When β-CuBr in P63mc is calculated with r2SCAN+rVV10, the calculated minimum vertical gap between the valence and conduction bands is 0.92 eV. When CuBr (γ, cubic, F-43m) is measured, the band gap is 3.08 eV (direct, at low temperature).
We ran HSE06 hybrid DFT on La2NaKO4 in I-4m2 and found that its calculated minimum vertical gap between the valence and conduction bands is 5.00 eV.
When TlKF4 in P3121 is calculated with HSE06 hybrid DFT, the calculated minimum vertical gap between the valence and conduction bands is 4.61 eV, the calculated band gap with SOC is 4.56 eV, the ρ is 5.15 g/cm^3 and the energy above the convex hull of competing phases is 33 meV per atom. In experiments on TlKF4 (P31), the density is 5.65 g/cm³ (measured density).
We ran DFT (PBE) on MgTaNbO6 in P3 and found that its calculated minimum vertical gap between the valence and conduction bands is 3.73 eV.
When MoO3 in Pm is calculated with HSE06 hybrid DFT, the calculated minimum vertical gap between the valence and conduction bands is 2.47 eV. When MoO3 (orthorhombic alpha-MoO3, Pnma) is measured, the smallest direct gap is 3.2 eV (nanostructure, diffuse reflectance spectroscopy).
We ran HSE06 hybrid DFT on AlZn2Ge2As5 in C2 and found that its calculated minimum vertical gap between the valence and conduction bands is 1.25 eV.
We ran HSE06 hybrid DFT on Be2CuAsS in P4/nmm and found that its calculated minimum vertical gap between the valence and conduction bands is 2.39 eV.
When Gd2Ba3O5Br2 in I4/mmm is calculated with r2SCAN+rVV10, the calculated minimum vertical gap between the valence and conduction bands is 3.70 eV.
We ran HSE06 hybrid DFT on TaHg2Br6 in P-1 and found that its calculated minimum vertical gap between the valence and conduction bands is 1.91 eV.
We ran HSE06 hybrid DFT on Ra2BiTe in C2/m and found that its calculated minimum vertical gap between the valence and conduction bands is 0.62 eV.
When Mn2Rb9Se4Cl5 in I4/mmm is calculated with r2SCAN+rVV10, the calculated minimum vertical gap between the valence and conduction bands is 2.62 eV.
When Hf3Sc2Bi2S12 in P1 is calculated with r2SCAN+rVV10, the calculated minimum vertical gap between the valence and conduction bands is 2.00 eV.
When NHS4Cl4 in P1 is calculated with r2SCAN+D4, the calculated minimum vertical gap between the valence and conduction bands is 2.11 eV.
We ran HSE06 hybrid DFT on AlTl2NaF6 in Fm-3m and found that its calculated minimum vertical gap between the valence and conduction bands is 5.63 eV.
We ran r2SCAN+U on CeSiBO5 in P31 and found that its calculated minimum vertical gap between the valence and conduction bands is 1.97 eV.
When Ni2SiO4 in Fd-3m is calculated with HSE06 hybrid DFT, the calculated minimum vertical gap between the valence and conduction bands is 4.98 eV and the ρ is 5.34 g/cm^3. Measurements on it find a density of 5.348 g/cm³ (γ (spinel), 296 K, X-ray diffraction).